HfO₂(001) surface [#61], 5.1 Å film by GGA-PBEsol => E_vac − E_CBM 4.2 eV [measured: HfO2 (phase not stated): electron affinity = 2.7 eV]
In₅AlN₆ [#8], point defect Sn_In (site 4 of 5), 1 in 15 by GGA-PBEsol => substitution energy 0.3 eV
InGaSeTe(100) surface [#5], 8.4 Å film by HSE06@PBE => calculated bandgap 1.3 eV
HfSn(11-20) surface [#166], 11.2 Å film by GGA-PBEsol => DOS within ~0.2 eV of EF 0.862 states/eV per atom
ScInS₃(010) surface [#8], 7.6 Å film by LDA (remark: doubtful: it includes the strain energy of another functional's geometry) => surface energy 0.6 J/m2
rock salt AlAs(001) surface, 10.6 Å film by GGA-PBE => surface energy 0.3 J/m2
Ni₂In₃ [#164] by GGA-PBE => DOS within ~0.2 eV of EF 0.350 states/eV per atom
ferruccite (NaBF₄) [#63], (001) facet, 6.9 Å film by r²SCAN => surface energy 0.2 J/m2
tetragonal WSi2 [I4/mmm], (110) surface, 11.4 Å film by GGA-PBE => average nearest-neighbor distance 2.549 Å, slab thickness between the outermost nuclei 9.222 Å, minimum nearest-neighbour distance 2.511 Å
zinc blende CdS(110) surface [#216], 8.2 Å film by GGA-PBEsol => calculated bandgap 1.6 eV [measured: bulk CdS (sphalerite, F-43m): band gap = 2.4 eV]
Sn3S4Se2 [P-3m1] by LDA (remark: doubtful: it includes the strain energy of another functional's geometry) => ΔHf -0.4 eV per atom
Si₂N₂O, (110) slab, about 14 Å thick by LDA => E_vac − E_CBM 3.3 eV
Tl₃Cl₂I(11-20) surface [#187], 6.9 Å film by GGA-PBE => calculated minimum direct band gap 2.427 eV
SnSe₂ [#122] by GGA-PBEsol => average volume per atom 30 Å3/atom [measured: SnSe2 (P-3m1): volume = 25.64 Å³/atom (diffraction)]
ScTiBiAlO₆ [#146] by r²SCAN => magnetization M 0.1 μB/atom
TiSiC₂(11-20) surface [#156], 9.7 Å film by HSE06 => ionisation energy 4.6 eV
2H-WS₂ [#194], free-standing 2D crystal, 4 layers by r²SCAN+D3(BJ) => average nearest-neighbor distance 2.406 Å, height difference Δz between the highest and lowest atoms 21.76 Å, average interlayer spacing 6.212 Å
SiGe [#156], neutral point defect Cuᵢ, 32-atom cell, Ge-rich by GGA-PBEsol => formation energy 1.5 eV
TiNb2MoN4 [Pmm2], neutral Nb vacancy (site 2 of 2), 32-atom cell, from the pure elements by GGA-PBEsol => formation energy 2.0 eV
TlPbI₃ [#63], point defect Se_I (site 1 of 2), 5.56% Se by GGA-PBEsol => cell length a 4.586 Å, unit cell dimension b 14.90 Å, c 11.43 Å, mean dopant–neighbour distance over the 4 closest atoms 2.956 Å, relative change in volume per atom -1.532 %
orthorhombic RuB₂, point defect Co_Ru, 1 in 16 by GGA-PBEsol => cell length a 2.849 Å, unit cell dimension b 4.608 Å, c 4.009 Å, mean dopant–neighbour distance over the 8 closest atoms 2.114 Å, relative change in volume per atom -0.778 %
CoPdSi₂(010) surface [#11], 9.9 Å film by GGA-PBE => E_vac − EF 4.7 eV
B19 MoIr [Pmma], (100) surface, 6.7 Å film by r²SCAN+rVV10 => calculated bandgap 0.0 eV [measured: bulk MoIr (Pmma): band gap = 0 eV (a metal, no gap)]
Sb₂SeTe₂(010) surface [#6], 10.5 Å film by rSCAN => calculated bandgap 0.4 eV [measured: bulk Sb2SeTe2 (alloy, R-3m): band gap = 0.24 eV (300 K, infrared transmission)]